Computed values

According to r2SCAN+rVV10, Mg4Rh7Sb6 (space group Im-3m, #229) has a net magnetization of 0.00 μ_B/atom.

According to r2SCAN+rVV10, SbTl3 (space group P6_3/m, #176) (no spin) has an average volume per atom of 30.7 Å³/atom.

At the DFT (r2SCAN) level, RhSm4Sn4 (space group C2/m, #12) (remark: 4f levels left out) shows a calculated band gap of 0.00 eV.

At the DFT (r2SCAN) level, the (100) surface of Cu2CdGe5S12 (space group I-4) shows a specific surface energy of 0.72 J/m².

According to DFT-PBEsol, Cd3Zr2 (space group I4/mmm, #139) has an incompressibility of 85 GPa.

At the DFT (r2SCAN) level, Ir3O8Ru (space group Immm, #71) shows a formation energy per atom of -1.02 eV atom⁻¹.

According to r2SCAN+rVV10, As4C12F31IN12(101) surface (space group P1, #1) has a specific surface energy of 0.11 J/m².

At the DFT (r2SCAN) level, Ga3MnMoNb11O36 (space group P1, #1) (remark: the magnetic order is undecided) shows a net magnetization of 0.10 μ_B/atom.

According to r2SCAN+rVV10, Bi7LaSe12 (space group P2_1/m, #11) has an average volume per atom of 28.2 Å³/atom.

At the HSE06+D3 level, lead bromide (PbBr2) (space group P-3m1, #164) shows an average volume per atom of 34.1 Å³/atom. Experiment gives PbBr2 (Pnma) a volume of 30.34 Å³/atom (diffraction).

According to HSE06+D3, TiBrCl (space group R3m) has a calculated minimum direct band gap of 2.62 eV and a crystal density of 3.83 g/cm³.

According to r2SCAN+U, O33Sn8W8 (space group P1, #1) has a crystal density of 7.31 g/cm³ and an E_compound − E_competing phases of 50 meV atom⁻¹.